| formula | symmetry | case | functional | remark | result | experimental value |
|---|---|---|---|---|---|---|
| LiLa2FeO6 | R-3, rhombohedral | tellurium substituting for iron, on 1 of 4 sublattice sites | r2SCAN | not the ground state | cell length a 5.490 Å; unit-cell parameter c 13.24 Å; mean distance between the dopant and its 6 nearest neighbours 1.909 Å; volume change per atom 2.735 % | - |
| TiWNi2Si2 | P2_1/m, monoclinic | - | r2SCAN | - | cell length a 6.084 Å; lattice parameter b 3.620 Å; unit-cell parameter c 6.929 Å | - |
| Zr5Pb3O | P63/mcm | F substituting for O, 1 in 4 | PBEsol | - | cell length a 8.493 Å; unit-cell parameter c 5.798 Å; mean distance between the dopant and its 6 nearest neighbours 2.566 Å; volume change per atom 0.665 % | - |
| In2Si2O7 | C2/m | - | PBEsol | - | cell length a 6.634 Å; lattice parameter b 8.659 Å; unit-cell parameter c 4.731 Å; calculated density 4.982 g/cm³; mean NN distance 1.724 Å; conventional unit-cell parameter β 102.6 deg | a = 6.626, b = 8.604, c = 4.707 Å (single crystal, 300 K, single-crystal X-ray diffraction, on the paper's own axes), density 5112 kg/m³ |
| La4RuZn2 | C2/m, monoclinic | - | r2SCAN | - | cell length a 11.65 Å; lattice parameter b 5.277 Å; unit-cell parameter c 7.876 Å | - |
| Ta3Ru4Al | P4/mmm, tetragonal | - | r2SCAN | - | cell length a 3.076 Å; unit-cell parameter c 12.87 Å; calculated density 13.29 g/cm³; mean NN distance 2.682 Å; mean nearest-neighbour (NN) distance of ruthenium for a coordination number of 13 2.848 Å | - |
| BaSr2Ca3 | P4/mmm, tetragonal | - | r2SCAN | - | cell length a 4.757 Å; unit-cell parameter c 13.56 Å | - |
| LaPd2F8 | C2/m, monoclinic | silver substituting for palladium, on 1 of 6 sublattice sites | r2SCAN | - | cell length a 8.058 Å; lattice parameter b 7.860 Å; unit-cell parameter c 5.719 Å; mean distance between the dopant and its 4 nearest neighbours 2.172 Å; volume change per atom 0.857 % | - |